First-principles data

- BaRa₂Ga₃Si₃H₃ [No. 146]: DFT (PBEsol) mean electron effective mass 0.24 electron masses
- Hg₃SiS₂F₆ [No. 164]: HSE06+D3 calculated band gap 4.5 eV
- C₂H₆Zn [No. 14], at 2 GPa: r2SCAN+D3(BJ) (remark: without LO-TO splitting) highest zone-center phonon frequency 3135 cm⁻¹
- Y₃ScPt₄Ag₄ intermetallic [No. 8], +3.6% uniaxial strain along [100]: rMS-RPBEl density of states within about 0.4 eV of the Fermi level 0.459 states/eV per atom
- titanium vanadium molybdenum nitride TiVMo₂N₄ [No. 156], on the lattice of ZrVMo2N4: rSCAN calculated band gap 0.0 eV
- MgAgInSe2S [P1], P1 order with 56% unlike pairs: DFT (r2SCAN) energy relative to the Cm order -13.95 meV/atom
- Y₅CoLi₄ intermetallic [No. 123]: hybrid DFT (HSE06) (remark: doubtful: it includes the strain energy of another functional's geometry) formation energy 0.0 eV per atom
- Ge₅Si₈C [No. 160], -1% biaxial strain in the (0001) plane: GFN1-xTB (tight binding) density of states within about 0.4 eV of the Fermi level 0.092 states/eV per atom, energy relative to the unstrained cell 2.630 meV/atom, mean in-plane stress, positive in tension -1.966 GPa
- Si₃CS₈ [No. 5]: hybrid DFT (HSE06) calculated smallest direct gap 3.499 eV, hole mass (harmonic mean over directions) 1.297 m_e
- rhombohedral BiAlO₃, +1% biaxial strain in the (11-20) plane: hybrid DFT (HSE06) calculated band gap 4.2 eV
- C20H12I2N4O4 [Cc]: MVS hole mass (harmonic mean over directions) 1.384 m_e
- NaRhS2 [P-3m1]: DFT (LDA) volume 17 Å³ per atom
- Mo₃Pt₅ intermetallic [No. 25], +2.4% uniaxial strain along [100]: DFT (r2SCAN) lattice constant a 4.043 Å, lattice constant b 5.457 Å, lattice constant c 5.591 Å, density 17.01 g/cm³, mean distance to the nearest neighbour 2.653 Å, shortest distance from Pt to its first shell of neighbours 2.677 Å
- Sb3AuO6 [P2/m]: MACE-MPA-0 (machine-learned potential) formation energy -1.1 eV per atom
- HfTi₂GeO₈ [No. 65]: DFT (PBEsol) elastic Debye temperature 645.0 K
- MgCdHg2Te4 [P4mm]: DFT (r2SCAN) volume 28 Å³ per atom
- L11 PtCu, -1.6% biaxial strain in the (10-10) plane: OFR2 density of states within about 0.2 eV of the Fermi level 0.443 states/eV per atom, mean Fermi velocity 7.100 10⁵ m/s, energy relative to the unstrained cell 7.632 meV/atom, mean in-plane stress, positive in tension -6.234 GPa
- TiPt6Ge6 [P6/mmm]: PET-OMat-S (machine-learned potential) lowest optical phonon at the zone centre (negative if imaginary) -79.44 cm⁻¹
- Al5Ga3N4As4 [R3m]: DFT (r2SCAN) formation energy -0.5 eV per atom
- Cr₃Fe₂Co₂ intermetallic [No. 8]: DFT (r2SCAN) (remark: doubtful: it includes the strain energy of another functional's geometry) formation energy 0.2 eV per atom
- InB3N2P2 [Pmm2]: r2SCAN+rVV10 formation energy 0.0 eV per atom
- BaLaNiSbO₆ [No. 8], on the lattice of BaLaNiBiO6: hybrid DFT (HSE06) largest spin moment on one atom 1.746 μB
- Sc₂FeGa₄Sn₂ intermetallic [No. 139], -0.75% biaxial strain in the (001) plane: hybrid DFT (HSE06) calculated band gap 0.0 eV
- ZrSe3 [Cmcm]: HSE06+D3(BJ) calculated band gap 1.0 eV [lab value: ZrSe3 (P21/m): band gap 1.1 eV (single crystal, 295 K, optical absorption)]
- nickel tungsten oxide [No. 13], spins up-down-up-down: hybrid DFT (HSE06) net magnetic moment 0.0 μB per atom
- TaSSe [No. 160], on the lattice of ReSSe: optB88-vdW density of states within about 0.2 eV of the Fermi level 0.842 states/eV per atom, mean Fermi velocity 2.472 10⁵ m/s
- FeB2 [P6/mmm]: MACE-MPA-0 (machine-learned potential) volume 7 Å³ per atom [lab value: volume 8.12 Å³/atom (diffraction)]
- barium lead oxide BaPb₃O₄ [No. 65]: mBEEF (remark: doubtful) hole mass (harmonic mean over directions) 0.181 m_e
- TiNb₄Mo intermetallic [No. 216], on the lattice of TiV4Mo: AM05 density of states within about 0.2 eV of the Fermi level 0.707 states/eV per atom
- scandium silver selenide ScAgSe₂ [No. 156]: hybrid DFT (HSE06) bulk modulus 61 GPa
- MnFe2Co4Pt2 [P3m1], +2% biaxial strain in the (0001) plane: DFT (r2SCAN) net magnetic moment 1.9 μB per atom
- ordered Cs₀.₅Rb₀.₅CuH₂ [No. 216]: hybrid DFT (HSE06) calculated band gap 3.6 eV